First-principles data

| Compound | Space group | System | experiment | Theory | Remark | Result |
|---|---|---|---|---|---|---|
| Al2AsBi | P3m1 | - | - | DFT (LDA) | - | bulk modulus 58 GPa |
| NaFeO2 | R-3m | -0.8% uniaxial strain along [0001] | unstrained NaFeO2 (Pna21): volume = 13.60 Å³/atom (diffraction) | CHGNet 0.3.0 (machine-learned potential) | - | volume per atom 10.9 A^3/atom |
| Ba3TaTi2O9 | P4/mmm | - | - | DFT-PBE | - | volume per atom 13.4 A^3/atom |
| ordered CdS0.5Te0.5 | P3m1 | - | - | DFT-HSE06 | - | calculated lowest direct bandgap 0.956 eV |
| MnCdO2 | P4/mmm | - | - | RPBE | not the ground state | average DOS within approximately ±0.2 eV of the Fermi level 0.107 states/eV per atom; spin polarization P close to the Fermi level 86.24 %; maximum spin magnetic moment on a single atom 4.403 μ_B |
| ZrTi2N3 | P-3m1 | -3% biaxial strain in the (0001) plane | - | DFT-PBEsol | - | relative change in the (0001) interplanar spacing 2.458 % |
| ordered Ge1.5Sn1.5N4 | Pm | +2% uniaxial strain along [001] | - | DFT-PBE | - | conduction-band effective mass 0.13 m0 |
| SnSi5C4Ge2 | P3m1 | +1.5% biaxial strain in the (10-10) plane, other dimensions held | - | PET-OMAD-S (machine-learned potential) | - | energy difference ΔE with respect to the unstrained lattice 6.447 meV atom⁻¹; average in-plane stress (tensile positive) 4.458 GPa |
| cubic Laves phase NaAu2 | - | - | - | PET-MAD-S 1.6 (machine-learned potential) | - | lowest optical-branch frequency at the BZ center (negative for an imaginary mode) 64.03 cm-1 |
| NbWAl10 | P312 | - | - | DFT-r2SCAN | - | E_form -0.22 eV/atom |
| Cd2AsCl | P3m1 | at 1.5 GPa | - | DFT-PBEsol | - | lowest optical-branch frequency at the BZ center (negative for an imaginary mode) 25.85 cm-1 |
| WNi2Al | Fm-3m | at 4 GPa | - | DFT-PBEsol | - | lowest optical-branch frequency at the BZ center (negative for an imaginary mode) 161.8 cm-1 |